{"compound": "Be2CuGaS4", "space_group": "I-42m, #121", "method": "DFT-PBEsol", "static k value": 9}
{"compound": "ordered In0.5Al0.5Au", "space_group": "P4/mmm, #123", "method": "DFT-r2SCAN", "ρ_calc [g/cm3]": 12.13, "average nearest-neighbor distance [Å]": 2.898, "a-axis length [Å]": 4.429, "c-axis lattice parameter [Å]": 3.740, "⟨d⟩ from the In site to its 8 NNs [Å]": 2.898}
{"compound": "LiScTe2", "space_group": "P3m1, #156", "method": "PET-OMat-S (machine-learned potential)", "polycrystalline shear modulus in the Voigt-Reuss-Hill approximation [GPa]": 8.32, "Young's modulus (Voigt–Reuss–Hill average) [GPa]": 22.96, "elastic stiffness constant C11 [GPa]": 61.23, "elastic stiffness constant C12 [GPa]": 18.71, "elastic stiffness constant C13 [GPa]": 18.55, "elastic stiffness constant C33 [GPa]": 52.28}
{"compound": "skutterudite cobalt triantimonide", "system": "at 1 GPa", "method": "DFT-PBEsol", "atomic volume [Å³/atom]": 22, "experiment": "CoSb3 (Im-3) at ambient pressure: volume = 23.69 Å³/atom (diffraction)"}
{"compound": "ordered Sr0.5Ca0.5Se2", "space_group": "P2/c, #13", "method": "HSEsol", "vt (polycrystal) [km/s]": 1.904, "Debye temperature (elastic) [K]": 210.1}
{"compound": "H5IrSr2", "space_group": "I4mm, #107", "system": "+3.6% [001] uniaxial strain, lateral dimensions fixed", "method": "DFT-HSE06", "average nearest-neighbor distance [Å]": 1.938, "shortest Ir–neighbor distance in the first coordination shell [Å]": 1.681, "maximum first-shell Ir–neighbour separation r_max [Å]": 1.754}
{"compound": "CuHfSn", "space_group": "P63mc, #186", "system": "+2% axial strain in the [1-100] direction", "method": "DFT-PBEsol", "minimum optical phonon frequency ω_min at the Γ point (imaginary modes negative) [cm-1]": 91.09}
{"compound": "C2F6O3", "space_group": "P-1, #2", "system": "at 6 GPa", "method": "r²SCAN+D3(BJ)", "atomic volume [Å³/atom]": 10, "experiment": "C2F6O3 (P-1) at ambient pressure: volume = 12.73 Å³/atom (diffraction)"}
{"compound": "hcp hafnium metal", "system": "under biaxial strain of +0.5% in the (10-10) plane", "method": "DFT-HSE06", "mean density of states in a window of roughly ±0.2 eV centred on EF [states/eV per atom]": 0.496, "mean Fermi velocity ⟨vF⟩ [10⁵ m/s]": 5.472, "E_strained − E_unstrained [meV/atom]": 0.659, "mean in-plane normal stress in the tension-positive convention [GPa]": 1.079}
{"compound": "ordered Ga0.75Al0.25P0.25Sb0.75", "space_group": "Amm2, #38", "method": "DFT-PBEsol", "remark": "without LO-TO splitting", "highest phonon wavenumber at q = 0 (without LO–TO splitting) [cm-1]": 347}
{"compound": "InN3ScY", "space_group": "I4mm, #107", "method": "DFT-r2SCAN", "a-axis length [Å]": 3.333, "c-axis lattice parameter [Å]": 14.06, "ρ_calc [g/cm3]": 6.178, "average nearest-neighbor distance [Å]": 2.275, "shortest Sc–neighbor distance in the first coordination shell [Å]": 2.253, "maximum first-shell Sc–neighbour separation r_max [Å]": 2.357}
{"compound": "ordered CuSn0.5Ge0.5P2", "space_group": "I-4, #82", "method": "DFT-r2SCAN", "ρ_calc [g/cm3]": 4.641, "average nearest-neighbor distance [Å]": 2.301, "a-axis length [Å]": 5.414, "c-axis lattice parameter [Å]": 10.80, "⟨d⟩ from the Ge site to its 4 NNs [Å]": 2.345}
{"compound": "Be4MgS2Se3", "space_group": "R3m, #160", "method": "DD-r²SCANH", "calculated VBM–CBM gap [eV]": 4.2}
{"compound": "RhV", "space_group": "Pm-3m, #221", "method": "DFT-PBEsol", "remark": "without LO-TO splitting", "highest phonon wavenumber at q = 0 (without LO–TO splitting) [cm-1]": 162}
{"compound": "CuNbO3", "space_group": "C2/m", "system": "+0.8% biaxial strain in the (001) plane", "method": "r²SCAN+D3(BJ)", "remark": "doubtful", "mean high-frequency relative permittivity": 5.767, "long-wavelength index of refraction (isotropic average)": 2.401}
{"compound": "α-LiMgP", "method": "rSCAN", "heat of formation [eV per atom]": -0.9}
{"compound": "Au4Si", "space_group": "I-42m, #121", "system": "-1.5% axial strain in the [110] direction", "method": "DFT-PBEsol", "atomic volume [Å³/atom]": 17}
{"compound": "ordered In0.2Ga0.8P0.4Sb0.6", "space_group": "R3m, #160", "system": "at 2 GPa", "method": "DFT-r2SCAN", "(V − V0)/V0 [%]": -3.047}
{"compound": "ZnCdO2", "space_group": "I-42d", "system": "at 12 GPa", "method": "MS-PBEl", "atomic volume [Å³/atom]": 12}
{"compound": "GaInSe3TeZn", "space_group": "P1, #1", "method": "DFT-r2SCAN", "atomic volume [Å³/atom]": 28}
{"compound": "ordered Zn0.25Hg0.75Se", "space_group": "R3m, #160", "method": "Stillinger-Weber (force field)", "minimum optical phonon frequency ω_min at the Γ point (imaginary modes negative) [cm-1]": 30.40}
{"compound": "Nb3Ta2Mo2", "space_group": "R-3m", "system": "on the lattice of Nb3W2Mo2", "method": "DFT-HSE06", "mean density of states in a window of roughly ±0.2 eV centred on EF [states/eV per atom]": 0.762}
{"compound": "alpha-zinc diphosphide", "space_group": "P43212, #96", "system": "under biaxial strain of +3% in the (001) plane", "method": "DFT-PBEsol", "remark": "without LO-TO splitting", "highest phonon wavenumber at q = 0 (without LO–TO splitting) [cm-1]": 461}
{"compound": "RhPtAl2", "space_group": "I4/mmm", "method": "DFT-PBEsol", "ρ0λ averaged over transport directions [10⁻¹⁶ Ω m²]": 11.26, "bulk resistivity × MFP, basal plane [10⁻¹⁶ Ω m²]": 17.89, "ρλ along the c-axis [10⁻¹⁶ Ω m²]": 6.466, "Poisson's ratio νH in the Hill approximation": 0.317, "longitudinal wave velocity of the polycrystalline aggregate [km/s]": 5.529, "vt (polycrystal) [km/s]": 2.865}
{"compound": "Ag3CaMgSc", "space_group": "I4/mmm, #139", "method": "DFT-PBEsol", "atomic volume [Å³/atom]": 20}
{"compound": "Ag2Ga2S3Te", "space_group": "C2", "system": "+0.75% biaxial strain in the (010) plane", "method": "AM05", "atomic volume [Å³/atom]": 23}
{"compound": "SrCaLi2P2", "space_group": "P-3m1", "method": "DFT-PBEsol", "elastic stiffness constant C13 [GPa]": 28.19, "elastic stiffness constant C33 [GPa]": 70.76, "elastic stiffness constant C44 [GPa]": 43.04, "Poisson's ratio νH in the Hill approximation": 0.183, "longitudinal wave velocity of the polycrystalline aggregate [km/s]": 6.094, "vt (polycrystal) [km/s]": 3.795}
{"compound": "Al7As2P5", "space_group": "R3m, #160", "method": "PET-OMat-S (machine-learned potential)", "heat of formation [eV per atom]": -0.6}
{"compound": "AcAs2N2PZn2", "space_group": "Fmm2, #42", "method": "AM05+SOC", "mean density of states in a window of roughly ±0.4 eV centred on EF [states/eV per atom]": 0.142}
{"compound": "HfLu2MgO6", "space_group": "R-3, #148", "method": "r²SCAN+D3(BJ)-ATM", "hole eff. mass (directional harmonic avg.) [m0]": 3.315}
{"compound": "ordered Si0.5Sn0.5", "space_group": "P63mc, #186", "system": "under biaxial strain of +1% in the (0001) plane", "method": "GFN1-xTB (tight binding)", "atomic volume [Å³/atom]": 28}
{"compound": "MnV2", "space_group": "I4/mmm, #139", "system": "under biaxial strain of -1% in the (110) plane", "method": "optB88-vdW", "mean density of states in a window of roughly ±0.2 eV centred on EF [states/eV per atom]": 0.505, "mean Fermi velocity ⟨vF⟩ [10⁵ m/s]": 5.188, "E_strained − E_unstrained [meV/atom]": 2.792, "mean in-plane normal stress in the tension-positive convention [GPa]": -3.661}